Computed values

CuMg₄As₃ in #187 / r2SCAN / N(E) within ~0.2 eV of EF: 0.101 states/eV per atom
HoBi in Fm-3m / r2SCAN (remark: not the ground state) / calculated Eg: 0.00 eV [measured: band gap = 0 eV (metallic, no gap)]
Ba₂CdHgTe₄ in #31 / PBEsol / volume per atom: 36.6 Å3/atom
Y2TaNbO8 in C2, -2.25% biaxial strain in the (100) plane / PBEsol / calculated Eg: 3.70 eV
face-centered cubic thallium / PBE+D3(BJ) (remark: doubtful) / energy relative to hcp: 21.05 meV atom⁻¹
Pb8SSe7 in Amm2, +2% uniaxial strain along [100] / rev-vdW-DF2 / stress along the uniaxial loading direction (positive for tension): 2.264 GPa
Na₄SSe in #38 / HSE03 / calculated minimum vertical band gap: 2.090 eV
In₂SSeTe in #160, on the lattice of Sb2SSeTe / LDA / N(E) within ~0.2 eV of EF: 0.234 states/eV per atom